[PBEsol] SrAg5 (F-43m), 2 GPa (remark: without LO-TO splitting): highest Γ-point phonon frequency = 243 cm^-1
[HSE06+D3] elemental sulfur (Cmcm): lattice parameter along the a axis = 9.842 Å, cell parameter along the b axis = 5.449 Å, unit-cell edge length c = 3.845 Å, crystal density = 2.065 g/cm3, nearest-neighbor distance averaged over all atoms = 1.861 Å; vs measured: S (S7): density = 2.09 g/cm³
[r2SCAN] TiRu2Sn (Fm-3m), same cell size and shape as ZrRu2Sn: nearest-neighbor distance averaged over all atoms = 2.788 Å, ⟨d⟩ from the Ti site to its 8 NNs = 2.788 Å
[PBEsol] Al5InAs6 (P-31m): mean density of states in a window of roughly ±0.4 eV centred on E_F = 0.320 states/eV per atom
[HSE06] YNi3Cu2 (P6/mmm): mean density of states in a window of roughly ±0.2 eV centred on E_F = 0.409 states/eV per atom
[PET-MAD-S 1.6 (machine-learned potential)] In3AlN3Sb (Cm): atomic volume = 17.7 Å³/atom
[HISS] AgCuGa2S2Te2 (C2): aggregate shear-wave velocity V_S = 2.164 km/s, elastic-constant Debye temperature T_D = 249.2 K
[r2SCAN] ZnCd3O4 (Pmmm) (remark: doubtful: the gap is so narrow that the bands may be crossed or inverted): calculated minimum direct energy gap = 0.116 eV; vs measured: ZnCd3O4 (alloy, Fm-3m): optical gap = 2.8 eV
[SG4] BeZnTe2 (Pmn21): ⟨ε_∞⟩ = 8.374, static refractive index n(0) averaged over directions = 2.894
[HSE06] ScAlSi (P-62m): calculated electronic band gap = 0.00 eV
[PET-OMat-S (machine-learned potential)] Ni6AlAs (P4/mmm): bulk modulus K = 184 GPa
[GW (G₀W₀@LDA)] NOF (P212121), at 4.5 GPa (remark: doubtful: the cells may differ in a second way, such as a distortion that only some of them made, so their differences needn't come from the stated change): calculated electronic band gap = 4.89 eV
[HISS] SrCuIn (C2/m): calculated electronic band gap = 0.00 eV
[MACE-MPA-0 (machine-learned potential)] BaZnNiGa (R3m): atomic volume = 23.9 Å³/atom
[HSEsol] ZrMoNiSi3 (Amm2), on the lattice of ZrHfNiSi3: calculated electronic band gap = 0.00 eV
[LDA] chalcopyrite cadmium germanium diarsenide: formation enthalpy = -0.06 eV/atom; vs measured: formation enthalpy = -64.8 kJ/mol